Calculated properties

PW91 run on CdZnSe2 (P3m1) finished: theoretical smallest direct gap = 0.736 eV [experiment: CdZnSe2 (alloy, F-43m): band gap 2.1 eV (experimental value quoted from Adachi's 2009 compilation)]
DFT (PBEsol) run on rock salt yttrium monoarsenide (Fm-3m, No. 225) finished: resistivity at 300 K = 20.2 μΩ cm